DFT results

Formula	Space group	Case	lab value	Functional	Remark	Result
MoHfC₂	P4/mmm	-	-	MACE-MPA-0 (machine-learned potential)	-	lowest optical phonon at the zone centre (negative if imaginary) 76.11 cm⁻¹
L12 GaPt₃	-	-	-	r²SCAN+rVV10	-	calculated band gap 0.00 eV
rocksalt TiN	-	-1% uniaxial strain along [001]	-	GFN1-xTB (tight binding)	-	lowest optical phonon at the zone centre (negative if imaginary) 280.6 cm⁻¹
WO3	P4/nmm	-2% biaxial strain in the (001) plane	unstrained WO3 (P21/c): electron mass = 0.9 m_e (298 K, approximate value)	r²SCAN	doubtful	mean electron mass 0.28 m_e
SnHg₂EuTm	P4₂/mnm	-	-	PBE+U	-	volume 27.7 Å³/atom
PdFeMn	I4mm	-	-	vdW-DF-cx	-	net moment 0.00 μB/atom
VTaO₅	P2/m	on the lattice of TaNbO5	-	GGA-PBE	-	mean distance to the nearest neighbour 1.873 Å; mean distance from the V site to its 6 nearest neighbours 2.019 Å
Ti₂PbSrO₆	I4̄2m	-	-	GGA-PBEsol	doubtful	mean electron mass 0.63 m_e
Ga3B2N5	I-4m2	-	-	PET-OMat-S (machine-learned potential)	-	shear modulus (Hill average) 140.3 GPa; Young's modulus (Hill average) 348.4 GPa; elastic constant C11 433.1 GPa; elastic constant C12 64.98 GPa; elastic constant C13 156.0 GPa; elastic constant C33 414.9 GPa
Al₂InSb₃	Cm	-	-	GGA-PBE	-	volume 32.2 Å³/atom
BiOF	R3̄m	-1.2% biaxial strain in the (0001) plane	-	GGA-PBEsol	-	static permittivity 29.9
ZrP₅	Cmcm	-	-	PBE+D3(BJ)	without LO-TO splitting	top optical phonon 503 cm-1
CeLaSb2Te2	P4mm	-	-	GGA-PBEsol	-	energy of formation -1.22 eV/atom
ordered In₀.₅Al₀.₅As₀.₅Sb₀.₅	P3m1	-	-	HSEsol	-	calculated band gap 0.65 eV
Gd5Ga3B	P63/mcm	-	-	PBE+U	-	volume 24.5 Å³/atom
Cd5HgSe3Te3	Cm	-	-	GGA-PBEsol	-	volume 31.3 Å³/atom
AlMo₂Zr₃N₆	P3m1	+1.5% uniaxial strain along [0001]	-	PET-OMAD-S (machine-learned potential)	-	energy relative to the unstrained cell 3.358 meV/atom; uniaxial stress, positive in tension 7.016 GPa
NbO₂	Imma	-	NbO2 (I41/a): volume = 11.68 Å³/atom (diffraction)	GGA-PBEsol	-	volume 17.1 Å³/atom
AlYPAs	R3m	-	-	PET-OMAD-S (machine-learned potential)	-	lowest optical phonon at the zone centre (negative if imaginary) 46.29 cm⁻¹
Ni₂PdRuSi₄	Pm	-	-	SevenNet-l3i5 (machine-learned potential)	doubtful: it relaxed to a cell whose proportions differ from the given one's by over 8%	volume 13.3 Å³/atom
BaSrZr2O6	Pmm2	-	-	GGA-PBEsol	doubtful: it includes the strain energy of another functional's geometry	energy of formation -3.39 eV/atom
NbTiBa₂Te₆	P3̄m1	-	-	revPBE	doubtful	density of states at the Fermi level 0.406 states/eV per atom
Ga2AlBAs4	Pm	+1.5% uniaxial strain along [100]	-	PBE+D3(BJ)	-	mean electron mass 0.20 m_e
Ta3SbSe10	P4mm	-	-	GGA-PBEsol	-	energy of formation -0.06 eV/atom